DFT results

Calculations on ordered Mg₀.₂Cd₀.₄Zn₀.₄Te (Imm2) with PET-OMat-S (machine-learned potential) yield a volume per atom of 33.2 Å³ per atom.
Calculations on Ti₃Cu₄ intermetallic (I4/mmm) (+0.5% [001] uniaxial strain) with MACE-MPA-0 (machine-learned potential) yield a volume per atom of 14.0 Å³ per atom. Experimentally, unstrained Ti3Cu4 (I4/mmm) has a volume of 13.86 Å³/atom (diffraction).